First-principles data

We ran PET-MAD-S 1.6 (machine-learned potential) on LaBi2O4Br (P4/mmm) and found that its volume is 19 Å³ per atom.

We ran PET-OMat-S+D3(BJ) (machine-learned potential) on InN (F-43m) (+0.8% biaxial strain in the (001) plane) and found that its volume is 16 Å³ per atom. As measured, unstrained InN (P63mc) has a volume of 15.39 Å³/atom (diffraction).

When sphalerite (zinc sulphide) (-1% biaxial strain in the (111) plane) is calculated with PET-MAD-S 1.6 (machine-learned potential), the volume is 19 Å³ per atom. In experiments on unstrained ZnS (F-43m), the volume is 20.51 Å³/atom (diffraction).

When V10InGa (C2/m) (-1% biaxial strain in the (100) plane) is calculated with PET-OMAD-S (machine-learned potential), the volume is 13 Å³ per atom.

When Mo2NiRh (Cmmm) is calculated with PBEsol, the volume is 14 Å³ per atom.

We ran HSE12s on Ta2RhNiCu2Al2 (P-4m2) and found that its volume is 14 Å³ per atom.

When IrAuIn2 (Fm-3m) is calculated with PET-MAD-S 1.6 (machine-learned potential), the volume is 18 Å³ per atom.

We ran LAK on AuSn (P-6m2) and found that its volume is 27 Å³ per atom. As measured, AuSn (P63/mmc) has a volume of 22.35 Å³/atom (diffraction).

When NbPt2 (P6/mmm) (at 12 GPa) is calculated with vdW-DF-cx, the volume is 15 Å³ per atom. Measurements on NbPt2 (Immm) at ambient pressure find a volume of 15.60 Å³/atom (diffraction).

We ran Tersoff (force field) on Si5C (Imm2) (at 4.5 GPa) (remark: doubtful: it relaxed to a cell whose proportions differ from the given one's by over 8%) and found that its volume is 15 Å³ per atom.

We ran PBEsol on HfZrGe (P4/nmm) and found that its volume is 19 Å³ per atom.

When CaAlF6 (Fm-3m) (+1.5% uniaxial strain along [111]) is calculated with vdW-DF-cx, the volume is 17 Å³ per atom.